Within RPBE, C15 LaRh2 (Fd-3m) is found to have a magnetization M of 0.00 μ_B/atom.
Within B3LYP, CsLu7Se11 (Cmce) is found to have a calculated bandgap energy of 2.96 eV.
rock-salt RbF (Fm-3m) was studied in r2SCAN+D3, where its E_form equals -2.92 eV/atom. Experiment gives it a formation enthalpy of -552.2 kJ/mol (298 K).
CaZn2N2 (P-3m1) was studied in r2SCAN0, where its volume per atom equals 12.1 Å³ per atom.
Within B3LYP, MnSn2 (I4/mcm) is found to have a volume per atom of 24.6 Å³ per atom. Measurements on it find a volume of 19.94 Å³/atom (157 K, diffraction).
Within r2SCAN, β-Ga2O3 (C2/m) is found to have a c33 of 356 GPa, a c44 of 54.5 GPa and a c66 of 99.2 GPa.
Within RPBE, IrS2 (Pnma) is found to have an a-axis lattice constant of 20.206 angstrom, a unit cell dimension b of 3.626 angstrom and a length of lattice vector c of 5.725 angstrom. When it is measured, a = 19.791, b = 3.567, c = 5.624 Å (diffraction, on the paper's own axes).
Within HISS, bismuthinite (Bi2S3) (Pnma) (on the r2SCAN+rVV10 structure) is found to have a calculated minimum vertical gap between the valence and conduction bands of 2.27 eV. Experimentally, Bi2S3 (Pnma) has a smallest direct gap of 1.7 eV (electrodeposited film).
PbFCl-type BaClF was studied in HSE06+D3, where its K0 equals 49 GPa. Experimentally, it has a bulk modulus of 45 GPa (powder, high-pressure X-ray diffraction).
elpasolite Cs2AgBiBr6 was studied in vdW-DF2, where its calculated bandgap energy equals 1.37 eV. In experiments on it, the band gap is 2.3 eV (indirect).
Within LAK, AlVTe2O8 (P21/c) is found to have an E_form of -2.02 eV/atom.
wurtzite InN was studied in HSE06 (remark: of the electrons alone, at long wavelengths), where its index of refraction (n) equals 2.68 and its Δn equals 0.0370. In the lab, InN (P63mc) shows a refractive index of 3.12 (near the band-gap wavelength).
La3CuO2S3 (Pnma) was studied in vdW-DF3-opt2, where its volume per atom equals 18.9 Å³ per atom. In experiments on La3CuO2S3 (Pnma), the volume is 19.20 Å³/atom (diffraction).
Within optB88-vdW, 1T-ZrSe2 (remark: without LO-TO splitting) is found to have a highest-frequency Γ mode without LO–TO splitting of 240 1/cm.
Within PBEsol, Magnéli phase Ti4O7 is found to have a volume per atom of 10.4 Å³ per atom. As measured, it has a volume of 10.59 Å³/atom (diffraction).
L12 TaRh3 was studied in AM05, where its volume per atom equals 14.1 Å³ per atom. In experiments on it, the volume is 14.38 Å³/atom (diffraction).
EuSe2 (I4/mcm) was studied in PBE0 (remark: in its own antiferromagnetic order), where its magnetization M equals 0.00 μ_B/atom. As measured, it has a saturation moment per atom of 2.333 μB (tetragonal, single crystal, in a saturating field, 2 K, isothermal magnetisation).
jacobsite (MnFe2O4) (r2SCAN+U relaxed structure) was studied in G0W0 from r2SCAN+U with spin-orbit coupling, where its calculated bandgap energy equals 1.82 eV. In the lab, MnFe2O4 (Fd-3m) shows an optical gap of 1.5 eV (nanostructure, 6 nm, diffuse reflectance).
cubic KMnF3 was studied in BLYP, where its volume per atom equals 15.8 Å³ per atom. In the lab, it shows a volume of 14.66 Å³/atom (190 K, diffraction).
Mn2ZnAs2 (P-3m1) (r2SCAN-optimized structure) was studied in G0W0 from r2SCAN, where its calculated minimum vertical gap between the valence and conduction bands equals 1.04 eV.
α-BeCl2 (Ibam) was studied in MS2, where its volume per atom equals 25.4 Å³ per atom. Experiment gives it a volume of 22.58 Å³/atom (diffraction).
Within r2SCANh, rutile TiO2 is found to have a c33 of 539 GPa, a c44 of 134 GPa and a c66 of 246 GPa. When it is measured, the C33 is 484 GPa (rutile, single crystal, 293 K), the C44 is 123.9 GPa (rutile, single crystal) and the C66 is 194.8 GPa (rutile, single crystal, 298 K, adiabatic).
Within r2SCAN0, Pt5Se4 (P2_1/c) is found to have a volume per atom of 18.3 Å³ per atom. Experiment gives it a volume of 18.35 Å³/atom (diffraction).
Li2In2SiS6 (Cc) was studied in optB88-vdW, where its volume per atom equals 22.2 Å³ per atom. As measured, it has a volume of 21.87 Å³/atom (296 K, diffraction).